Calculated properties

Crystal; Space group; Functional; Result; experiment
hexagonal La6In2Sb; P-62m, no. 189; LDA; density of states within about 0.2 eV of the Fermi energy 1.224 states/eV per atom; -
tetragonal RbCuC2; P4_2/mmc, no. 131; r2SCAN; "lattice parameter along the a axis 4.893 angstrom; c-axis lattice parameter 8.331 angstrom"; a = 4.926, c = 8.285 Å (diffraction)